Relaxed structures from a DFT study of interstitial Fe in ZnTe (F-43m)

They can include metastable forms and reference structures, such as a clean host or a free molecule. Learned potentials proposed many of the starting structures, and made any amorphous part.

A periodic cell (FeTe27Zn27, charge +1, atomic moments summing to 2.8 μB), relaxed in r2SCAN+rVV10:
55
Lattice="9.1221 0 -9.1221 0 9.1221 -9.1221 9.1221 9.1221 0" pbc="T T T"
Te 13.654 13.679 -16.754
Te 10.621 10.64 -16.731
Te 16.668 16.675 -16.705
Zn 18.19 15.173 -15.19
Te 13.645 10.604 -13.834
Te 10.582 7.549 -13.664
Te 7.582 10.632 -13.701
Te 16.66 13.642 -13.66
Te 10.624 13.679 -13.714
Te 13.651 16.733 -13.72
Zn 6.077 6.169 -12.197
Zn 9.099 9.14 -12.172
Zn 12.103 12.188 -12.174
Fe 14.604 11.568 -11.597
Te 13.673 7.591 -10.66
Te 4.545 10.627 -10.657
Te 10.639 10.635 -10.662
Te 7.581 13.662 -10.664
Te 10.613 16.709 -10.666
Te 10.643 4.56 -10.645
Te 7.597 7.608 -10.648
Te 16.853 10.61 -10.64
Te 13.631 13.822 -10.632
Zn 9.098 12.149 -9.154
Zn 6.062 3.063 -9.1
Zn 9.109 6.083 -9.141
Zn 6.059 9.123 -9.143
Zn 12.139 9.106 -9.139
Zn 2.896 6.14 -9.005
Zn 0.029 9.009 -9.015
Te 7.593 4.559 -7.62
Te 4.549 7.591 -7.606
Te 10.621 7.589 -7.618
Te 7.596 10.619 -7.634
Te 13.666 10.633 -7.64
Te 10.583 13.636 -7.579
Zn 6.088 12.179 -6.173
Zn 9.092 3.039 -6.086
Zn 6.064 6.069 -6.089
Zn 12.148 6.083 -6.107
Zn 2.904 9.006 -6.134
Zn 9.113 9.125 -6.099
Zn 15.181 9.139 -6.093
Zn 12.17 12.156 -6.093
Te 4.55 4.547 -4.577
Te 7.597 7.582 -4.588
Te 10.648 10.623 -4.591
Zn 6.063 3.03 -3.058
Zn 0.07 3.069 -3.089
Zn 3.042 6.07 -3.053
Zn 9.098 6.062 -3.057
Zn 6.088 9.066 -3.057
Zn 12.154 9.125 -3.048
Zn 3.033 3.026 -0.022
Zn 6.061 6.061 -0.03

A periodic cell (FeTe27Zn27, atomic moments summing to 2.1 μB), relaxed in r2SCAN+rVV10:
55
Lattice="9.1221 0 -9.1221 0 9.1221 -9.1221 9.1221 9.1221 0" pbc="T T T"
Te 10.618 10.618 -16.721
Te 13.675 13.68 -16.717
Te 16.745 16.679 -16.689
Zn 9.117 12.158 -15.191
Zn 15.21 18.22 -15.202
Te 10.646 7.728 -13.686
Te 7.581 10.636 -13.681
Te 13.678 10.621 -13.661
Te 10.626 13.67 -13.674
Te 16.556 13.689 -13.677
Te 13.65 16.728 -13.68
Fe 9.666 5.503 -12.691
Zn 12.146 12.159 -12.159
Zn 6.001 6.117 -12.114
Zn 15.205 9.113 -12.13
Zn 9.084 9.162 -12.126
Te 13.654 7.564 -10.663
Te 4.556 10.615 -10.661
Te 16.739 10.657 -10.658
Te 7.578 7.599 -10.623
Te 10.637 10.638 -10.623
Te 7.584 13.674 -10.63
Te 13.657 13.659 -10.623
Te 10.623 16.71 -10.632
Te 10.645 4.563 -10.468
Zn 15.196 6.103 -9.111
Zn 6.068 9.127 -9.111
Zn 12.165 9.103 -9.126
Zn 18.205 9.109 -9.118
Zn 3.103 12.085 -9.075
Zn 9.117 12.172 -9.119
Zn 15.208 12.152 -9.125
Zn 12.133 15.186 -9.123
Zn 9.069 6.113 -9.048
Te 7.579 4.541 -7.578
Te 4.566 7.557 -7.613
Te 10.631 7.608 -7.578
Te 7.608 10.625 -7.601
Te 13.693 10.607 -7.611
Te 10.646 13.654 -7.6
Zn 3.117 9.156 -6.157
Zn 6.08 6.066 -6.052
Zn 12.143 6.076 -6.069
Zn 9.12 9.125 -6.054
Zn 6.038 12.099 -6.131
Zn 12.174 12.146 -6.085
Zn 0.046 6.027 -6.041
Te 4.556 4.538 -4.561
Te 7.593 7.593 -4.553
Te 10.641 10.639 -4.561
Zn 0.032 3.073 -3.064
Zn 3.006 6.034 -3.075
Zn 6.078 3.048 -3.039
Zn 9.106 6.078 -3.029
Zn 12.124 9.115 -3.041

A periodic cell (FeTe27Zn27, charge -1, atomic moments summing to 2.8 μB), relaxed in r2SCAN+rVV10:
55
Lattice="9.1221 0 -9.1221 0 9.1221 -9.1221 9.1221 9.1221 0" pbc="T T T"
Te 10.606 10.667 -16.755
Te 13.609 13.72 -16.761
Te 16.658 16.824 -16.802
Zn 18.168 15.274 -15.289
Zn 12.102 9.15 -15.226
Zn 15.08 12.181 -15.209
Te 10.608 7.591 -13.726
Te 13.627 10.621 -13.682
Te 7.58 10.665 -13.732
Te 10.617 13.706 -13.727
Te 16.643 13.72 -13.671
Te 13.64 16.767 -13.734
Zn 6.03 6.149 -12.177
Zn 12.164 6.147 -12.167
Zn 9.105 9.149 -12.231
Zn 15.143 9.114 -12.15
Zn 12.136 12.196 -12.205
Zn 18.201 12.22 -12.192
Te 10.611 4.6 -10.681
Te 7.575 7.651 -10.683
Te 10.657 10.621 -10.712
Te 4.519 10.695 -10.694
Te 16.687 10.679 -10.694
Te 7.574 13.723 -10.737
Te 13.659 13.716 -10.685
Te 10.604 16.768 -10.697
Te 13.713 7.558 -10.62
Zn 9.124 12.183 -9.265
Zn 9.102 6.139 -9.158
Zn 3.047 6.15 -9.191
Zn 12.179 9.113 -9.187
Zn 6.038 9.175 -9.177
Zn 18.205 9.184 -9.157
Zn 15.182 12.206 -9.158
Zn 12.121 3.086 -9.133
Fe 6.097 15.16 -9.119
Te 7.563 10.665 -7.654
Te 13.642 10.682 -7.651
Te 10.666 13.723 -7.701
Zn 7.518 13.77 -7.708
Te 7.574 4.604 -7.641
Te 10.609 7.65 -7.633
Te 4.531 7.654 -7.639
Zn 9.092 3.08 -6.121
Zn 6.056 6.141 -6.113
Zn 12.119 6.105 -6.126
Zn 9.086 9.174 -6.12
Zn 15.177 9.181 -6.135
Zn 12.141 12.225 -6.136
Te 4.532 4.604 -4.602
Te 7.575 7.65 -4.598
Te 10.602 10.703 -4.611
Zn 6.077 3.083 -3.096
Zn 9.097 6.105 -3.104
Zn 12.125 9.176 -3.089

A periodic cell (FeTe27Zn27, atomic moments summing to 2.1 μB), relaxed in r2SCAN+rVV10:
55
Lattice="9.1221 0 -9.1221 0 9.1221 -9.1221 9.1221 9.1221 0" pbc="T T T"
Te 13.603 13.706 -16.757
Te 16.68 16.808 -16.777
Te 10.609 10.667 -16.749
Zn 9.13 6.298 -15.208
Zn 12.126 9.16 -15.238
Zn 14.987 12.148 -15.171
Te 16.659 13.738 -13.767
Te 13.623 16.779 -13.754
Te 7.587 10.666 -13.73
Te 10.614 13.703 -13.727
Te 10.694 7.629 -13.644
Te 13.634 10.582 -13.631
Zn 9.097 9.158 -12.214
Zn 12.137 12.206 -12.203
Zn 18.202 12.223 -12.228
Zn 15.132 15.288 -12.225
Zn 12.22 6.116 -12.116
Zn 15.187 9.075 -12.117
Te 10.591 4.599 -10.69
Te 7.553 7.647 -10.695
Te 10.707 10.58 -10.707
Te 4.502 10.701 -10.709
Te 16.687 10.703 -10.695
Te 7.579 13.704 -10.739
Te 13.643 13.737 -10.692
Te 10.581 16.78 -10.711
Te 13.787 7.503 -10.553
Zn 9.168 12.145 -9.358
Zn 12.102 3.078 -9.154
Zn 9.079 6.133 -9.168
Zn 12.222 9.075 -9.153
Zn 6.011 9.19 -9.199
Zn 18.208 9.196 -9.164
Zn 15.167 12.221 -9.166
Zn 12.112 15.29 -9.203
Fe 6.169 15.094 -9.047
Te 4.522 7.645 -7.658
Te 7.545 10.729 -7.673
Zn 7.542 13.723 -7.68
Te 10.568 13.735 -7.68
Te 7.57 4.598 -7.647
Te 10.585 7.651 -7.646
Te 13.637 10.703 -7.648
Zn 9.091 3.083 -6.125
Zn 6.048 6.13 -6.134
Zn 12.099 6.12 -6.128
Zn 9.079 9.203 -6.135
Zn 15.167 9.194 -6.128
Zn 12.107 12.225 -6.132
Te 4.526 4.598 -4.621
Te 7.571 7.648 -4.629
Te 10.597 10.697 -4.616
Zn 6.058 3.071 -3.112
Zn 9.092 6.117 -3.117
Zn 12.118 9.174 -3.093

A periodic cell (FeTe27Zn27, atomic moments summing to 3.5 μB), relaxed in r2SCAN+rVV10 with forces of up to 0.11 eV/Å left:
55
Lattice="9.1221 0 -9.1221 0 9.1221 -9.1221 9.1221 9.1221 0" pbc="T T T"
Te 10.603 10.67 -16.76
Te 13.601 13.7 -16.744
Te 16.692 16.833 -16.747
Zn 9.09 6.163 -15.238
Zn 12.114 9.155 -15.245
Zn 15.101 12.157 -15.185
Te 10.624 7.621 -13.71
Te 13.62 10.627 -13.68
Te 7.589 10.677 -13.727
Te 10.608 13.714 -13.733
Te 16.658 13.724 -13.679
Te 13.64 16.773 -13.729
Zn 12.147 6.12 -12.192
Zn 6.021 6.155 -12.176
Zn 15.182 9.137 -12.18
Zn 9.098 9.157 -12.217
Zn 12.13 12.216 -12.203
Zn 18.217 12.209 -12.192
Te 10.611 4.599 -10.68
Te 7.572 7.647 -10.685
Te 13.68 7.598 -10.67
Te 10.662 10.626 -10.71
Te 4.521 10.694 -10.696
Te 16.688 10.685 -10.689
Te 7.606 13.678 -10.748
Te 13.651 13.72 -10.681
Te 10.602 16.771 -10.704
Zn 12.115 3.071 -9.156
Zn 9.089 6.13 -9.164
Zn 12.167 9.127 -9.166
Zn 6.026 9.164 -9.188
Zn 18.217 9.186 -9.172
Zn 9.148 12.161 -9.236
Zn 15.175 12.211 -9.161
Zn 12.146 15.273 -9.193
Fe 6.097 15.188 -9.13
Te 7.556 10.659 -7.658
Te 13.649 10.679 -7.653
Zn 7.502 13.74 -7.679
Te 10.647 13.724 -7.673
Te 7.571 4.6 -7.647
Te 4.524 7.646 -7.65
Te 10.608 7.636 -7.644
Zn 6.038 0.082 -6.1
Zn 9.09 3.086 -6.131
Zn 6.047 6.129 -6.133
Zn 12.113 6.128 -6.11
Zn 9.098 9.166 -6.127
Zn 12.14 12.204 -6.13
Te 4.53 4.596 -4.614
Te 7.572 7.642 -4.622
Te 10.601 10.694 -4.613
Zn 6.049 3.067 -3.11
Zn 9.1 6.127 -3.114
Zn 12.123 9.182 -3.09

A periodic cell (FeTe27Zn27, charge -3, atomic moments summing to 1.6 μB), relaxed in r2SCAN+rVV10 with forces of up to 0.18 eV/Å left:
55
Lattice="9.1221 0 -9.1221 0 9.1221 -9.1221 9.1221 9.1221 0" pbc="T T T"
Te 10.621 10.677 -16.764
Te 13.648 13.801 -16.812
Te 16.623 16.837 -16.826
Zn 15.165 12.275 -15.256
Zn 12.087 9.135 -15.217
Te 10.54 7.537 -13.807
Te 7.578 10.68 -13.718
Te 13.639 10.669 -13.741
Te 10.618 13.731 -13.721
Te 13.656 16.751 -13.703
Te 16.618 13.703 -13.531
Zn 9.134 9.136 -12.261
Zn 12.102 6.143 -12.233
Zn 15.107 9.125 -12.203
Zn 12.128 12.184 -12.213
Zn 6.032 6.14 -12.107
Zn 18.188 12.188 -12.149
Te 10.629 4.58 -10.675
Te 13.63 7.593 -10.708
Te 7.595 7.67 -10.67
Te 16.684 10.624 -10.683
Te 4.538 10.677 -10.673
Te 10.597 10.675 -10.698
Te 13.669 13.685 -10.668
Te 7.519 13.803 -10.692
Te 10.629 16.75 -10.675
Zn 3.106 6.134 -9.182
Zn 9.116 6.13 -9.166
Fe 15.137 6.206 -9.195
Zn 12.14 9.133 -9.233
Zn 9.073 12.279 -9.169
Zn 12.16 3.094 -9.118
Zn 6.076 9.187 -9.138
Zn 18.204 9.153 -9.143
Zn 15.188 12.158 -9.148
Zn 7.448 13.894 -7.766
Te 10.799 13.705 -7.713
Te 7.573 4.602 -7.641
Te 10.648 7.636 -7.649
Te 4.552 7.665 -7.626
Te 7.604 10.634 -7.608
Te 13.656 10.629 -7.649
Zn 8.967 15.077 -6.239
Zn 9.1 3.08 -6.12
Zn 6.054 6.131 -6.095
Zn 12.14 6.096 -6.139
Zn 9.089 9.105 -6.137
Zn 15.188 9.157 -6.124
Zn 12.19 12.195 -6.149
Te 4.543 4.582 -4.581
Te 7.578 7.64 -4.571
Te 10.598 10.696 -4.619
Zn 6.097 3.087 -3.052
Zn 9.078 6.093 -3.074
Zn 12.118 9.174 -3.09

A periodic cell (FeTe27Zn27, charge +2, atomic moments summing to 3.7 μB), relaxed in r2SCAN+rVV10:
55
Lattice="9.1221 0 -9.1221 0 9.1221 -9.1221 9.1221 9.1221 0" pbc="T T T"
Te 10.683 10.642 -16.708
Te 13.694 13.656 -16.735
Te 16.722 16.669 -16.727
Te 10.647 7.587 -13.677
Te 13.69 10.633 -13.691
Te 10.622 13.661 -13.707
Te 16.73 13.657 -13.696
Te 13.715 16.73 -13.727
Te 7.616 10.642 -13.644
Zn 6.18 6.09 -12.17
Zn 9.148 9.101 -12.156
Zn 12.165 12.087 -12.164
Fe 12.176 15.253 -12.149
Te 13.675 7.584 -10.652
Te 16.709 10.64 -10.683
Te 10.644 4.554 -10.646
Te 7.606 7.606 -10.633
Te 4.572 10.629 -10.631
Te 10.636 10.634 -10.637
Te 7.594 13.658 -10.632
Te 13.704 13.656 -10.621
Te 10.601 16.731 -10.607
Zn 12.157 9.098 -9.152
Zn 9.146 6.088 -9.149
Zn 6.094 9.129 -9.11
Zn 9.119 12.156 -9.118
Zn 8.989 0.149 -8.98
Zn 6.181 2.973 -9.02
Zn 3.037 6.093 -9.018
Te 7.604 4.606 -7.601
Te 4.576 7.607 -7.592
Te 10.627 7.607 -7.612
Te 7.602 10.639 -7.602
Te 13.64 10.637 -7.617
Te 10.63 13.659 -7.594
Zn 6.221 0.147 -6.217
Zn 9.038 2.985 -6.166
Zn 12.17 6.088 -6.186
Zn 3.039 3.057 -6.055
Zn 0.024 6.076 -6.056
Zn 6.061 6.087 -6.054
Zn 3.047 9.099 -6.052
Zn 9.113 9.129 -6.09
Zn 6.086 12.155 -6.087
Te 4.558 4.556 -4.558
Te 7.598 7.605 -4.571
Te 10.633 10.627 -4.571
Zn 3.044 0.065 -3.037
Zn 0.024 3.056 -3.044
Zn 6.058 3.057 -3.037
Zn 3.039 6.074 -3.041
Zn 9.028 6.087 -3.033
Zn 6.056 9.098 -3.046
Zn 3.044 3.055 -0.024
Zn 6.057 6.072 -0.026

A periodic cell (FeTe27Zn27, charge -2, atomic moments summing to 2.1 μB), relaxed in r2SCAN+rVV10:
55
Lattice="9.1221 0 -9.1221 0 9.1221 -9.1221 9.1221 9.1221 0" pbc="T T T"
Te 16.592 16.816 -16.865
Te 10.61 10.667 -16.76
Te 13.651 13.787 -16.811
Zn 12.08 9.128 -15.208
Zn 15.18 12.278 -15.245
Te 10.522 7.52 -13.822
Te 7.584 10.665 -13.728
Te 13.634 10.662 -13.749
Te 10.62 13.728 -13.724
Te 13.66 16.76 -13.701
Te 16.625 13.696 -13.537
Zn 9.136 9.122 -12.261
Zn 12.103 6.156 -12.228
Zn 15.114 9.147 -12.194
Zn 12.133 12.175 -12.218
Zn 9.077 3.071 -12.137
Zn 6.024 6.136 -12.111
Te 10.635 4.588 -10.667
Te 13.63 7.605 -10.704
Te 7.591 7.664 -10.668
Te 16.689 10.631 -10.68
Te 4.544 10.685 -10.671
Te 10.594 10.665 -10.713
Te 13.655 13.686 -10.673
Te 7.52 13.785 -10.687
Te 10.633 16.759 -10.675
Zn 3.091 6.137 -9.179
Zn 9.113 6.131 -9.157
Fe 15.109 6.153 -9.225
Zn 12.142 9.155 -9.223
Zn 15.182 12.167 -9.156
Zn 9.096 12.274 -9.172
Zn 12.161 3.093 -9.11
Zn 6.077 9.182 -9.138
Zn 18.202 9.151 -9.133
Zn 7.426 13.903 -7.794
Te 10.788 13.695 -7.704
Te 7.57 4.593 -7.644
Te 10.633 7.645 -7.638
Te 4.549 7.661 -7.624
Te 13.659 10.632 -7.645
Te 7.596 10.658 -7.622
Zn 8.938 15.072 -6.264
Zn 3.084 3.077 -6.139
Zn 9.103 3.084 -6.114
Zn 6.06 6.135 -6.098
Zn 12.154 6.108 -6.123
Zn 9.1 9.142 -6.114
Zn 15.203 9.15 -6.132
Te 4.548 4.591 -4.576
Te 7.583 7.64 -4.575
Te 10.611 10.707 -4.607
Zn 6.106 3.085 -3.059
Zn 9.1 6.094 -3.058
Zn 12.131 9.185 -3.081

A periodic cell (FeTe27Zn27, charge +1, atomic moments summing to 2.9 μB), relaxed in r2SCAN+rVV10 with forces of up to 0.12 eV/Å left:
55
Lattice="9.1221 0 -9.1221 0 9.1221 -9.1221 9.1221 9.1221 0" pbc="T T T"
Te 10.604 10.669 -16.751
Te 13.602 13.682 -16.739
Te 16.711 16.812 -16.742
Zn 12.13 9.159 -15.257
Zn 9.153 6.269 -15.173
Zn 15.018 12.129 -15.147
Te 16.669 13.733 -13.757
Te 7.59 10.673 -13.73
Te 10.607 13.704 -13.73
Te 13.622 16.78 -13.748
Te 10.692 7.644 -13.648
Te 13.622 10.588 -13.639
Zn 9.085 9.159 -12.208
Zn 12.136 12.219 -12.202
Zn 18.218 12.201 -12.22
Zn 15.126 15.296 -12.212
Te 10.584 4.599 -10.687
Te 7.555 7.648 -10.692
Te 10.703 10.585 -10.715
Te 4.503 10.701 -10.708
Te 16.683 10.704 -10.693
Te 7.613 13.672 -10.744
Te 13.646 13.733 -10.691
Te 10.587 16.781 -10.716
Te 13.742 7.538 -10.601
Zn 9.192 12.126 -9.326
Zn 12.091 3.065 -9.176
Zn 9.069 6.129 -9.167
Zn 6.004 9.182 -9.208
Zn 18.224 9.204 -9.188
Zn 15.169 12.226 -9.165
Zn 12.12 15.295 -9.21
Zn 12.196 9.095 -9.133
Fe 6.156 15.119 -9.066
Te 4.524 7.643 -7.66
Te 7.541 10.734 -7.675
Te 13.642 10.7 -7.652
Te 10.571 13.733 -7.665
Te 7.57 4.594 -7.649
Te 10.577 7.646 -7.647
Zn 7.562 13.707 -7.646
Zn 6.021 0.088 -6.101
Zn 9.086 3.089 -6.132
Zn 6.05 6.123 -6.149
Zn 12.085 6.144 -6.111
Zn 9.085 9.203 -6.129
Zn 12.116 12.204 -6.12
Te 4.527 4.6 -4.63
Te 7.562 7.648 -4.644
Te 10.6 10.691 -4.617
Zn 6.031 3.059 -3.127
Zn 9.101 6.149 -3.138
Zn 12.119 9.18 -3.095
Zn 3.069 6.091 -3.023
Zn 6.087 9.1 -3.022

A periodic cell (FeTe64Zn64, charge +2, atomic moments summing to 3.7 μB), relaxed in r2SCAN+rVV10:
129
Lattice="-12.1628 0 12.1628 0 12.1628 12.1628 -12.1628 12.1628 0" pbc="T T T"
Zn -0.016 0.019 0.016
Zn -3.024 3.026 0.018
Zn -6.049 6.05 0.02
Zn -9.159 9.162 0.019
Zn -3.027 0.016 3.028
Zn -6.066 3.048 3.042
Zn -0.017 3.026 3.025
Zn -3.043 6.067 3.044
Zn -12.161 9.139 3.042
Zn -9.137 12.161 3.041
Zn -9.119 6.091 3.053
Zn -6.088 9.121 3.053
Te -4.565 4.566 4.567
Te -7.601 7.602 4.564
Te -10.638 10.637 4.565
Te -13.684 13.684 4.563
Zn -6.047 0.04 6.045
Zn -0.021 6.05 6.048
Zn -15.187 9.161 6.048
Zn -9.155 15.188 6.049
Zn -3.042 3.048 6.067
Zn -9.119 3.059 6.085
Zn -12.149 6.091 6.085
Zn -6.084 6.089 6.085
Zn -9.12 9.123 6.082
Zn -3.053 9.121 6.087
Zn -12.161 12.163 6.066
Zn -6.086 12.152 6.085
Te -7.601 4.565 7.602
Te -10.638 7.602 7.603
Te -4.563 7.603 7.602
Te -13.681 10.639 7.603
Te -7.601 10.64 7.602
Te -16.723 13.691 7.603
Te -10.638 13.678 7.602
Te -13.686 16.73 7.601
Zn -12.161 3.047 9.135
Zn -6.085 3.058 9.119
Zn -9.119 6.084 9.119
Zn -3.053 6.09 9.118
Zn -12.151 9.121 9.116
Zn -6.083 9.122 9.12
Zn -15.194 12.178 9.102
Zn -9.117 12.153 9.118
Zn -3.04 12.16 9.137
Zn -12.192 15.178 9.094
Zn -9.161 0.038 9.16
Zn -15.186 6.051 9.158
Zn -18.199 9.212 9.174
Zn -0.021 9.163 9.16
Zn -6.049 15.187 9.157
Zn -9.22 18.146 9.219
Te -10.637 4.564 10.639
Te -13.68 7.603 10.64
Te -7.602 7.602 10.639
Te -10.64 10.639 10.64
Te -4.564 10.637 10.639
Te -19.763 13.69 10.641
Te -13.687 13.678 10.648
Te -7.6 13.678 10.641
Te -16.725 16.728 10.641
Te -13.685 19.765 10.639
Te -16.695 10.662 10.672
Te -10.689 16.665 10.69
Zn -6.085 6.091 12.149
Zn -9.134 3.047 12.16
Zn -12.158 6.069 12.16
Zn -15.188 9.102 12.181
Zn -9.116 9.121 12.151
Zn -3.041 9.139 12.16
Zn -18.265 12.18 12.173
Zn -12.158 12.159 12.156
Zn -6.064 12.163 12.162
Zn -15.211 15.212 12.157
Zn -9.095 15.178 12.192
Zn -12.183 18.271 12.182
Te -13.682 4.563 13.684
Te -16.727 7.601 13.688
Te -10.639 7.604 13.68
Te -19.763 10.638 13.685
Te -13.683 10.645 13.684
Te -7.602 10.64 13.681
Te -22.803 13.685 13.683
Te -16.72 13.679 13.68
Te -10.649 13.679 13.688
Te -4.561 13.684 13.686
Te -19.765 16.73 13.68
Te -13.682 16.72 13.682
Te -7.601 16.73 13.687
Te -16.728 19.767 13.68
Te -10.638 19.765 13.686
Te -13.683 22.806 13.684
Zn -9.157 6.049 15.183
Zn -12.181 9.104 15.187
Zn -6.048 9.161 15.185
Zn -15.21 12.16 15.209
Zn -9.104 12.178 15.193
Zn -18.274 15.18 15.176
Zn -12.158 15.213 15.21
Zn -15.181 18.274 15.181
Te -13.687 7.602 16.728
Te -16.725 10.64 16.726
Te -10.669 10.659 16.698
Te -19.766 13.677 16.728
Te -13.679 13.678 16.72
Te -7.604 13.692 16.723
Te -22.815 16.715 16.715
Te -16.673 16.666 16.676
Te -10.64 16.729 16.726
Te -13.681 19.766 16.73
Te -16.719 22.817 16.719
Te -19.756 19.751 16.75
Zn -18.142 18.15 18.142
Zn -9.169 9.201 18.196
Zn -12.172 12.179 18.263
Zn -15.175 15.179 18.274
Te -13.683 10.638 19.763
Te -16.727 13.677 19.767
Te -10.642 13.692 19.763
Te -13.68 16.731 19.766
Te -19.762 16.75 19.764
Fe -19.765 19.701 19.765
Te -22.778 19.752 19.775
Te -16.759 19.755 19.76
Te -19.766 22.822 19.765
Te -13.682 13.684 22.805
Te -16.714 16.713 22.818
Te -19.773 19.753 22.775
Te -22.813 22.818 22.814

A periodic cell (FeTe64Zn64, atomic moments summing to 2.1 μB), relaxed in r2SCAN+rVV10:
129
Lattice="-12.1628 0 12.1628 0 12.1628 12.1628 -12.1628 12.1628 0" pbc="T T T"
Zn -3.043 3.04 0.005
Zn -6.084 6.085 0.002
Zn -6.08 3.04 3.043
Zn -9.123 6.083 3.04
Zn -3.039 6.075 3.046
Zn -6.084 9.121 3.04
Zn -0.027 3.025 3.05
Te -4.562 4.554 4.566
Te -7.601 7.6 4.562
Te -10.637 10.642 4.555
Te -13.691 13.661 4.575
Zn -9.12 3.04 6.083
Zn -12.162 6.084 6.079
Zn -6.08 6.08 6.083
Zn -0.027 6.068 6.089
Zn -15.19 9.129 6.082
Zn -9.123 9.121 6.079
Zn -3.042 9.121 6.084
Zn -12.18 12.135 6.085
Zn -18.241 12.161 6.085
Zn -9.308 15.148 6.147
Zn -15.208 15.195 6.085
Te -7.597 4.554 7.601
Te -10.638 7.597 7.602
Te -4.559 7.597 7.604
Te -13.672 10.618 7.623
Te -7.594 10.643 7.595
Te -16.717 13.668 7.608
Te -13.689 16.705 7.616
Te -10.677 13.595 7.685
Zn -12.158 3.039 9.121
Zn -9.117 6.074 9.124
Zn -18.244 9.128 9.135
Zn -6.079 9.121 9.121
Zn -0.006 9.126 9.118
Zn -15.198 12.15 9.127
Zn -3.04 12.162 9.124
Zn -18.241 15.194 9.118
Zn -12.18 15.198 9.147
Zn -15.203 18.239 9.122
Zn -15.15 6.064 9.176
Zn -12.146 9.106 9.15
Zn -9.107 12.105 9.179
Te -10.642 4.557 10.64
Te -7.6 7.599 10.639
Te -4.564 10.646 10.64
Te -19.751 13.661 10.635
Te -7.598 13.689 10.64
Te -16.709 16.705 10.636
Te -10.642 16.726 10.642
Te -13.687 19.767 10.639
Te -13.637 7.579 10.689
Te -16.702 10.617 10.652
Te -10.62 10.588 10.694
Te -13.667 13.65 10.656
Zn -9.114 3.024 12.136
Zn -6.074 6.067 12.136
Zn -18.241 12.133 12.144
Zn -15.177 15.197 12.144
Zn -12.09 6.087 12.236
Zn -9.127 9.042 12.241
Zn -15.175 9.106 12.18
Zn -3.045 9.124 12.158
Zn -12.145 12.132 12.18
Zn -6.084 12.167 12.163
Zn -0.008 12.163 12.156
Zn -9.125 15.206 12.164
Zn -12.169 18.255 12.157
Zn -9.13 21.289 12.16
Te -16.638 13.592 13.646
Te -19.759 16.709 13.632
Te -13.686 4.557 13.683
Te -16.724 7.597 13.688
Te -19.771 10.642 13.689
Te -13.63 10.587 13.705
Te -7.602 10.644 13.682
Te -22.821 13.692 13.668
Te -10.639 13.682 13.687
Te -4.561 13.679 13.687
Te -13.684 16.726 13.684
Te -7.602 16.723 13.684
Te -16.741 19.771 13.667
Te -10.643 19.763 13.683
Te -13.687 22.804 13.68
Te -10.514 7.466 13.81
Zn -18.176 15.145 15.015
Zn -12.083 9.041 15.198
Zn -6.078 9.14 15.208
Zn -15.145 12.103 15.219
Zn -21.316 12.178 15.173
Zn -9.118 12.16 15.208
Zn -12.162 15.206 15.201
Zn -15.215 18.274 15.168
Zn -12.165 21.289 15.196
Zn -15.207 24.322 15.207
Fe -21.167 18.109 15.32
Te -13.687 7.6 16.726
Te -16.731 10.643 16.731
Te -10.644 10.645 16.724
Te -19.779 13.72 16.708
Te -13.687 13.69 16.727
Te -7.597 13.681 16.728
Te -22.856 16.711 16.728
Zn -19.797 16.727 16.687
Te -16.76 16.733 16.705
Te -10.642 16.723 16.724
Te -19.769 19.805 16.72
Te -13.686 19.758 16.718
Te -16.717 22.802 16.731
Zn -9.118 9.14 18.248
Zn -18.245 12.181 18.243
Zn -12.164 12.168 18.242
Zn -15.219 15.204 18.243
Zn -18.202 18.415 18.289
Te -19.784 16.733 19.73
Te -22.822 19.772 19.748
Te -13.687 10.647 19.762
Te -16.723 13.682 19.766
Te -10.639 13.679 19.765
Te -13.684 16.715 19.758
Te -16.65 19.778 19.838
Te -19.757 22.801 19.772
Zn -18.246 15.204 21.271
Zn -21.32 18.274 21.274
Zn -21.282 24.321 21.282
Te -13.687 13.686 22.802
Te -16.731 16.716 22.805
Te -19.771 19.758 22.803
Te -22.809 22.804 22.802
